DFT results

According to GGA-PBEsol, the (010) surface of TaRu3Co2Al4 (Amm2) (4.2 Å film) has a work function of 4.70 eV. At the BEEF-vdW level, BaSnRhGe₂ (#42) shows a mean atomic volume of 23.9 Å³/atom. According to GGA-PBEsol, RbKZn₂P₂ (#164) has a C13 of 10.47 GPa, a C33 of 53.99 GPa, a C44 of 17.40 GPa, a Voigt-Reuss-Hill Poisson ratio ν_VRH of 0.215, an isotropic aggregate V_P of 4.676 km/s and a S-wave velocity of the polycrystalline material of 2.816 km/s. At the HSE06 level, UCu₂Si₂ (#129) shows a density of states within about 0.4 eV of the Fermi energy of 0.264 states/eV per atom, an electron spin polarization in an energy window around E_F of 19.40 % and a maximum local spin moment of 2.012 Bohr magnetons. As measured, UCu2Si2 (I4/mmm) has an ordered moment of 2 μB (for U, neutron powder diffraction). According to r2SCAN+D3(BJ), NaH₂I (#11) has a formation energy of -0.81 eV atom⁻¹. According to r2SCAN+SOC, the (100) surface of Ni6SnTe2 (I4mm) (5.6 Å film) (remark: doubtful: it includes the strain energy of another functional's geometry) has a specific surface energy of 1.21 J m-2. According to LDA, Y₂NiF₈(110) surface (#12) (5.5 Å thin film) has a magnetic moment per atom of 0.18 μB per atom. According to GGA-PBEsol, MgScZn₃ (#63) has a softest optical mode frequency at q = 0 (negative if unstable) of 57.85 cm^-1. At the r²SCAN level, a neutral C vacancy in YAlCO (P63mc) (32-atom cell) shows a mean outward displacement of first-shell atoms from the defect site of 0.178 Å and a greatest distance moved by any host atom of 0.189 Å. At the HSE06 level, the (11-20) surface of SrPtGa (P-6m2) (6.5 Å film) (remark: doubtful: it includes the strain energy of another functional's geometry) shows a specific surface energy of 0.90 J m-2. At the HSE06 level, Al substituting for B in Sc2Rh5GaB2 (P4/mbm) (1 in 8) shows a density of states within about 0.4 eV of the Fermi energy of 0.202 states/eV per atom. According to r²SCAN, As-site Ga (4-fold site) in CaPdAs₂ (#11) (on 1 of 16 sublattice sites) has a unit-cell edge length a of 4.242 Å, a b of 4.659 Å, a lattice parameter c of 8.666 Å, a doped-site bond distance d_avg, averaged over the 4 nearest neighbours of 2.515 Å and a relative change in volume per atom of -0.468 %.